DFT (PBEsol) run on Au2Sn (I4/mcm) finished: crystallographic density Dx = 13.60 g/cm3, average nearest-neighbor distance = 2.788 Å, lattice parameter a = 5.462 Å, lattice constant c = 8.393 Å, average distance from the Sn site to its 8 nearest neighbors = 2.907 Å
r2SCAN meta-GGA run on AuCoTe2 (P63/mmc) finished: crystallographic density Dx = 8.672 g/cm3, average nearest-neighbor distance = 2.564 Å, lattice parameter a = 3.811 Å, lattice constant c = 15.56 Å, average distance from the Te site to its 4 nearest neighbors = 2.564 Å
r2SCAN meta-GGA run on AuSn (P6/mmm) finished: crystallographic density Dx = 10.80 g/cm3, average nearest-neighbor distance = 2.885 Å, lattice parameter a = 6.143 Å, lattice constant c = 4.455 Å, average distance from the Au site to its 10 nearest neighbors = 2.982 Å; vs lab value: AuSn (δ, NiAs type, P63/mmc): density = 11.74 g/cm³
DFT (PBEsol) run on Ba2NCl (R-3m) finished: crystallographic density Dx = 5.035 g/cm3, average nearest-neighbor distance = 2.888 Å, lattice parameter a = 4.046 Å, lattice constant c = 22.62 Å, average distance from the N site to its 6 nearest neighbors = 2.757 Å
r2SCAN meta-GGA run on NaLiZrF6 (P312) finished: crystallographic density Dx = 3.514 g/cm3, average nearest-neighbor distance = 2.050 Å, lattice parameter a = 5.200 Å, lattice constant c = 4.746 Å, average distance from Na to its 6 nearest neighbors = 2.227 Å, average distance from Li to its 6 nearest neighbors = 2.063 Å
DFT (PBEsol) run on TaAs2 (tantalum diarsenide) (P6_422) finished: crystallographic density Dx = 11.18 g/cm3, average nearest-neighbor distance = 2.772 Å, lattice parameter a = 4.834 Å, lattice constant c = 7.285 Å, average distance from the As site to its 14 nearest neighbors = 2.975 Å; vs lab value: TaAs2 (NbAs2 type, C2/m): density = 10.34 g/cm³ (X-ray density, X-ray diffraction)
r2SCAN meta-GGA run on MgZn7S2O6 (P3m1) finished: crystallographic density Dx = 4.929 g/cm3, average nearest-neighbor distance = 2.023 Å, lattice parameter a = 6.774 Å, lattice constant c = 5.443 Å, average distance from O to its 4 nearest neighbors = 1.995 Å, average distance from S to its 4 nearest neighbors = 2.306 Å
r2SCAN meta-GGA run on Au4In2SnBi3Sb2 (I-42m) finished: crystallographic density Dx = 10.43 g/cm3, average nearest-neighbor distance = 2.901 Å, lattice parameter a = 6.846 Å, lattice constant c = 13.64 Å, average distance from Sn to its 4 nearest neighbors = 2.804 Å, average distance from Bi to its 4 nearest neighbors = 3.017 Å
r2SCAN meta-GGA run on Ga2AlPN2 (Imm2) finished: crystallographic density Dx = 4.523 g/cm3, average nearest-neighbor distance = 2.025 Å, lattice parameter a = 3.402 Å, cell parameter along the b axis = 3.423 Å, lattice constant c = 14.22 Å, average distance from the N site to its 4 nearest neighbors = 1.994 Å
HSE06+D3 run on Mg3CdAt8 (I-42m) finished: crystallographic density Dx = 5.750 g/cm3, average nearest-neighbor distance = 2.838 Å, lattice parameter a = 6.288 Å, lattice constant c = 27.25 Å, average distance from Mg to its 4 nearest neighbors = 2.833 Å, average distance from Cd to its 4 nearest neighbors = 2.897 Å
DFT (PBEsol) run on ScPdSi (Pnma) finished: crystallographic density Dx = 6.161 g/cm3, average nearest-neighbor distance = 2.569 Å, lattice parameter a = 6.512 Å, cell parameter along the b axis = 3.974 Å, lattice constant c = 7.477 Å, average distance from the Sc site to its 15 nearest neighbors = 3.043 Å; vs lab value: a = 6.558, b = 4.07, c = 7.416 Å (orthorhombic TiNiSi type, 300 K, powder X-ray diffraction, on the paper's own axes)
r2SCAN meta-GGA run on La3Y3MgIn2Al3 (Imm2) finished: crystallographic density Dx = 5.181 g/cm3, average nearest-neighbor distance = 3.249 Å, lattice parameter a = 5.360 Å, cell parameter along the b axis = 16.10 Å, lattice constant c = 7.565 Å, average distance from In to its 8 nearest neighbors = 3.274 Å